Computed values

When Cr substituting for Cu in CuSiO3 (Pmma) (1 in 6) is calculated with r2SCAN+rVV10 (remark: not the ground state), the energy of substitution is -2.03 eV.
When CdGa2SnO6 (cadmium gallium tin oxide) (C2/c) is calculated with DFT (r2SCAN), the effective mass of electrons is 0.27 m_0.
When an In atom occupying a Cd lattice site in FrCdCl3 (francium cadmium chloride) (Pm-3m) (site fraction 1/8) is calculated with SCAN+rVV10 (remark: doubtful: it includes the strain energy of another functional's geometry), the energy of substitution is 0.64 eV.
We ran MACE-MPA-0 (machine-learned potential) on LaRhIn2 (Cmcm) and found that its volume per atom is 23.7 Å3/atom. When it is measured, the volume is 22.85 Å³/atom (diffraction).